| Compound | Symmetry | Case | Method | Remark | Result | observed |
|---|---|---|---|---|---|---|
| CaAg<sub>4</sub>Zn<sub>2</sub> | I4/mmm, tetragonal | - | MACE-MPA-0 (machine-learned potential) | - | bulk modulus 61 GPa | - |
| beta-SrBr2 | Fm-3m | - | AFQMC | - | cohesive energy 3.922 eV/atom | SrBr2 (P4/n): cohesive energy 3.826 eV per atom |
| SrNi2Cu3 | P6/mmm | - | PBEsol | - | shear modulus (Hill average) 51.11 GPa; Young's modulus (Hill average) 133.2 GPa; elastic constant C11 156.2 GPa; elastic constant C12 79.48 GPa; elastic constant C13 83.71 GPa; elastic constant C33 222.8 GPa | - |
| TiTa2Si2 | P4/mbm | - | PBEsol | - | lowest optical phonon at the zone centre (negative if imaginary) 99.40 cm⁻¹; resistivity from phonons at 300 K (in the basal plane) 28.56 μΩ cm; resistivity from phonons at 300 K (along c) 21.20 μΩ cm; electron-phonon coupling constant λ 0.160; electrons' mean free path at 300 K 12.54 nm | - |
| Pt<sub>2</sub>NiSi<sub>6</sub> | P-3m1, trigonal | - | rSCAN | - | formation energy -0.35 eV per atom | - |
| ThNBr (thorium nitride bromide) | P4/nmm, tetragonal | - | MGGAC | - | calculated band gap 3.07 eV | - |
| NaAgGa2Te4 | I-4 | - | HSEsol | without LO-TO splitting | highest zone-center phonon frequency 214 cm⁻¹ | - |
| ordered W<sub>0.5</sub>Mo<sub>0.5</sub>Si<sub>0.5</sub>Ge<sub>1.5</sub> | Amm2, orthorhombic | - | LAK | - | density of states within about 0.2 eV of the Fermi level 0.094 states/eV per atom | - |
| GeS<sub>2</sub> (germanium(IV) sulfide) | I-42d, tetragonal | - | HSE06 | - | calculated band gap 3.78 eV | GeS2 (amorphous): optical gap 3.07 eV |
| BaTiP<sub>2</sub>O<sub>8</sub> | P-3m1, trigonal | - | PBEsol | - | bulk modulus 78 GPa | - |
| ZrReSi | P-62m | - | HSE12s | - | calculated band gap 0.00 eV | - |
| ScNaSSe | R3m, rhombohedral | - | optB88-vdW | - | volume 23.9 Å³ per atom | - |
| HfSn<sub>2</sub>S<sub>2</sub>Se<sub>4</sub> | P3m1, trigonal | - | SCAN+rVV10 | doubtful: it includes the strain energy of another functional's geometry | formation energy -0.80 eV per atom | - |
| Ta2Ti4C3 | P3m1 | - | r2SCAN-L | doubtful: it includes the strain energy of another functional's geometry | formation energy -0.68 eV per atom | - |
| Ag<sub>2</sub>NbAsO<sub>6</sub> | P-1, triclinic | - | r2SCAN | - | hole mass (harmonic mean over directions) 2.776 m_e | - |
| ordered Ti<sub>2</sub>CS<sub>0.5</sub>Se<sub>0.5</sub> | P-6m2, hexagonal | - | r2SCAN | - | resistivity from phonons at 300 K (in the basal plane) 18.23 μΩ cm; resistivity from phonons at 300 K (along c) 25.88 μΩ cm; electron-phonon coupling constant λ 0.100; electrons' mean free path at 300 K 17.29 nm | - |
| Pb<sub>4</sub>GeSe<sub>3</sub>Te<sub>2</sub> | R3m, rhombohedral | - | HSE06 | without LO-TO splitting | highest zone-center phonon frequency 156 cm⁻¹ | - |
| CdS (cadmium(II) sulfide) | P6<sub>3</sub>mc, hexagonal | at 6 GPa | PBEsol | without LO-TO splitting | highest zone-center phonon frequency 332 cm⁻¹ | CdS (F-43m): highest zone-centre phonon 246 cm⁻¹ (film, 4.1 nm, 100 K, in situ resonant Raman) |
| ZrRuZn | P-62m, hexagonal | - | HSE06 | - | calculated band gap 0.00 eV | - |
| CdCuOS | P4/nmm, tetragonal | +1.5% biaxial strain in the (100) plane | r2SCAN | - | lowest optical phonon at the zone centre (negative if imaginary) 22.23 cm⁻¹ | - |
| 3R-tungsten disulphide | - | at 1.5 GPa | rev-vdW-DF2 | - | calculated smallest direct gap 1.924 eV | WS2 (3R, R3m) at ambient pressure: smallest direct gap 2.06 eV (77 K, A exciton transition energy, exciton binding not added) |
| Y<sub>3</sub>LuCo<sub>4</sub> | Cm, monoclinic | at 2.5 GPa | optB88-vdW | - | density of states within about 0.2 eV of the Fermi level 0.981 states/eV per atom | - |
| BeZn<sub>3</sub>Te<sub>4</sub> | P-4m2, tetragonal | - | r2SCAN | - | calculated smallest direct gap 2.200 eV | - |
| Ag6Au2TeSe3 | R3 | - | HSE06 | - | formation energy -0.15 eV per atom | - |